DFT results

Q: What does r²SCAN give for orthorhombic Sc3ON (No. 70)?
A: The energy of formation is -2.17 eV/atom.

Task: estimate the HSE06 result for CdInPS (Pmn21) (temperature: 300).
Answer: lattice thermal conductivity along c at 300 K by the Boltzmann equation in HSE06 18.02 W/(m K)

Task: estimate the r²SCAN result for orthorhombic Al2TiO5 (dialuminium titanium pentaoxide) (No. 62).
Answer: electronic permittivity 3.77, lowest optical vibration at Γ 115 cm⁻¹ and highest vibration at Γ, with the longitudinal shift 989 cm⁻¹

Q: What does r2SCAN+U give for monoclinic CuTlO (No. 11)?
A: The volume is 19.5 Å³/atom.

Task: estimate the r²SCAN result for gadolinium zirconate pyrochlore.
Answer: shear modulus 95 GPa and Young's modulus 242 GPa
Experimentally, Gd2Zr2O7 (Fd-3m) has a shear modulus of 80 GPa (powder) and a Young's modulus of 205 GPa (powder).

Task: estimate the r2SCAN+rVV10 result for Bi2SnS4 (P63mc).
Answer: volume 25.7 Å³/atom

Q: What does r²SCAN give for a (112) slab of tetragonal Cd3Ag (No. 139)?
A: The work function is 4.25 eV.

Task: estimate the r2SCAN+rVV10 result for tetragonal Bi2Au5Sr10Sb3 (No. 139).
Answer: volume 30.4 Å³/atom

Task: estimate the r²SCAN result for monoclinic In2KCsSb8 (No. 3) (temperature: 600, carriers: electrons, doping: 19).
Answer: electronic permittivity, as AMSET was given it 10.7

Task: estimate the r²SCAN result for rhombohedral Ni3Fe3Mn2 (No. 160).
Answer: energy of formation -0.09 eV/atom

Q: What does Boltzmann equation in PET-MAD, on a structure that the potential relaxed and DFT didn't give for orthorhombic Rh2CaO4 (No. 62) (temperature: 300)?
A: The share of the lattice thermal conductivity that is tunnelling between modes at 300 K by the Boltzmann equation in a learned potential is 4.02 %, the share of the heat-carrying phonons' scattering that is by four-phonon collisions at 300 K by the Boltzmann equation in a learned potential is 18.4 %, the free path beyond which half of the heat is carried at 300 K by the Boltzmann equation in a learned potential is 40.2 nm, the lattice thermal conductivity along a at 300 K by the Boltzmann equation in a learned potential is 5.24 W/(m K), the lattice thermal conductivity along b at 300 K by the Boltzmann equation in a learned potential is 23.05 W/(m K) and the lattice thermal conductivity along c at 300 K by the Boltzmann equation in a learned potential is 8.81 W/(m K).

Q: What does r2SCAN+rVV10 give for trigonal PtTe5 (No. 164)?
A: The computed band gap is 0.00 eV.

Task: estimate the r²SCAN result for rhombohedral Zr12Mg3N16 (No. 166).
Answer: bulk modulus 241 GPa

Q: What does the Boltzmann equation for a metal (r2SCAN, scaled by Ziman's formula, with PBEsol's spin-orbit correction) give for hexagonal W2N (ditungsten nitride) (No. 194)?
A: The phonon-limited resistivity at 77 K by Ziman's formula in r2SCAN, with any correction for spin-orbit coupling is 3.18 μΩ cm.

Task: estimate the r²SCAN result for rhombohedral Nb3Ti4C2N5 (No. 166).
Answer: bulk modulus 301 GPa

Task: estimate the r2SCAN+rVV10 result for Tl4BaTe3 (I4/mcm).
Answer: net moment 0.00 μB/atom